r2SCAN+U, scaled to measurement gives Ca3Zn3Te2O12 (Ia-3d) (ion: Mn2+, site: Ca) a r2SCAN+U-derived photon energy of Mn(II) emission of 2.37 eV.

r2SCAN+rVV10 gives GeS2 (P-3m1) a cell volume per atom of 19.9 Å^3/atom. In experiments on GeS2 (I-42d), the volume is 22.88 Å³/atom (diffraction).

r²SCAN gives V4Tm3TlO16 (P-4m2) (remark: 4f levels left out) a computed energy gap of 2.62 eV.

HSE06+D3 predicts that ScClF2 (Pmmn) has a computed minimum direct energy gap of 5.96 eV, a mass density of 2.80 g cm⁻³ and an energy above the lowest-energy combination of other phases of 41 meV atom⁻¹.

r²SCAN gives AlBaLiAs2 (Fddd) an E_form of -1.08 eV/atom.

r²SCAN predicts that Sn8Pd5 (Pm-3m) has a cell volume per atom of 21.5 Å^3/atom.

B3LYP predicts that WSn15Ca16O48 (R3) (remark: the magnetic order is undecided) has a maximum local magnetic moment of 0.83 Bohr magnetons and a net magnetization of 0.02 T.

HSE predicts that Nb4HfO8 (P63/mmc) has a computed minimum direct energy gap of 1.93 eV.

r²SCAN predicts that CsSc6Fe2Os2Te2 (P4/mmm) has a cell volume per atom of 24.1 Å^3/atom.

r²SCAN predicts that ordered Hg0.5Cd0.25Zn0.25S (P2221) has a mass density of 6.10 g cm⁻³, an energy above the lowest-energy combination of other phases of 25 meV atom⁻¹ and an E_coh of 2.45 eV/atom.

G0W0 with the Bethe-Salpeter equation (from r2SCAN) predicts that ordered Hg0.75Cd0.25SnB2O6 (R-3) has a computed Eg^opt (G0W0+BSE) of 4.07 eV and a computed electron–hole binding energy counted in the optical gap E_opt of 0.40 eV.

HSEsol predicts that BaMg16Zn15Te32 (C2) has a magnetic moment per atom of 0.00 μ_B/atom.

r²SCAN predicts that BiSn2Pt3Hf2Lu (Cmc21) has a computed energy gap of 0.00 eV.

r²SCAN predicts that GdTlSe2 (Fd-3m) has a maximum local magnetic moment of 6.99 Bohr magnetons, a net magnetization of 0.00 T and an energetic preference for ferromagnetism over the lowest-lying alternative ordering of -3 meV per magnetic atom.

r²SCAN predicts that the (0001) surface of Sn4SbTe2 (R3m) has a surface energy per unit area of 0.11 J m-2.

r²SCAN gives PbNdMgTaO6 (R3) a cell volume per atom of 12.8 Å^3/atom.

G0W0 from r2SCAN gives Rb2Si4O9 (P63/m) a computed difference between the direct and fundamental G0W0 band gaps without excitonic effects of 0.38 eV.

r²SCAN predicts that NaTa7Nb2C9 (P4/mmm) has a shear modulus of 128 GPa and a Young's modulus of 319 GPa.

r²SCAN predicts that the (101) surface of Mg2RhBeB5 (Pbam) has a vacuum work function of 4.36 eV.

r²SCAN gives the (310) surface of Zr3P (P42/n) a vacuum work function of 3.25 eV.

r²SCAN gives Sr11GdBi11Cu12MgS36 (Pm) an E_form of -1.09 eV/atom.

r2SCAN+rVV10 gives LiInSeS (C2/m) a mass density of 4.05 g cm⁻³, an energy above the lowest-energy combination of other phases of 50 meV atom⁻¹ and an E_coh of 3.54 eV/atom.

r²SCAN gives Sc3ZrC2NHF (R3m) a cell volume per atom of 11.8 Å^3/atom.

r²SCAN predicts that KGeNbO5 (P-1) has a mass density of 4.36 g cm⁻³, an energy above the lowest-energy combination of other phases of 17 meV atom⁻¹ and an E_coh of 5.57 eV/atom.